Ag$_2$NiPd (space group Pmmm, #47), under biaxial strain of +0.8% in the (010) plane by GGA-PBEsol -> maximum site-projected spin moment 0.427 μB, strain-induced change in total energy 0.456 meV per atom, mean in-plane stress (negative in compression) 0.707 GPa
Ni$_3$Sr$_2$F$_{10}$ (space group C2/m, #12) by r²SCAN -> maximum site-projected spin moment 1.750 μB
Mn$_2$AgLiO$_4$ (space group P2/m, #10), in the ferromagnetic phase by WC -> maximum site-projected spin moment 3.316 μB
Mn$_2$AsCl (space group P4mm, #99), under biaxial strain of +1.2% in the (001) plane by GGA-PBE -> maximum site-projected spin moment 4.103 μB
CsMnCl$_3$ (caesium manganese chloride) (space group R$\bar{3}$m, #166) by SCAN (remark: not the ground state) -> maximum site-projected spin moment 4.423 μB
ZnMnSe$_2$ (space group R3m, #160) by GGA-PBEsol (remark: not the ground state) -> maximum site-projected spin moment 4.306 μB
CsMnI$_3$ (cesium manganese triiodide) (space group P6$_3$/mmc, #194) by LDA -> maximum site-projected spin moment 4.168 μB; vs measured: ordered moment 3.7 μB (powder, for Mn, neutron diffraction)
CoMnAs (space group P4/nmm, #129) by LDA -> maximum site-projected spin moment 2.585 μB
InMn$_2$NaTe$_4$ (space group I$\bar{4}$2m, #121), uniaxially strained by +4.5% along [110] by GGA-PBE -> maximum site-projected spin moment 4.145 μB, strain-induced change in total energy 4.839 meV per atom, stress along the uniaxial loading direction (positive for tension) 1.029 GPa
MnGe$_3$S$_2$Se$_2$ (space group Imm2, #44), under biaxial strain of -3% in the (001) plane by LDA -> maximum site-projected spin moment 4.673 μB
Ni$_2$RhTi (space group P6$_3$/mmc, #194) by GGA-PBE -> maximum site-projected spin moment 0.000 μB
IrVSb (space group Pbca, #61) by GGA-PBE -> maximum site-projected spin moment 0.000 μB